Computed values

Measurements on SnO2 (P42/mnm) find a volume of 11.91 Å³/atom (diffraction). Within PBE, anatase-type SnO2 (I41/amd) is found to have a volume per atom of 14.6 Å³ per atom. AsB4PSb2 (P3m1) was studied in PBE, where its volume per atom equals 15.5 Å³ per atom. ordered Ge0.375Si0.625 (Cm) (P = 6 GPa) was studied in SevenNet-l3i5 (machine-learned potential), where its volume per atom equals 20.2 Å³ per atom. Within PBE, GdO (R3m) is found to have a volume per atom of 19.5 Å³ per atom.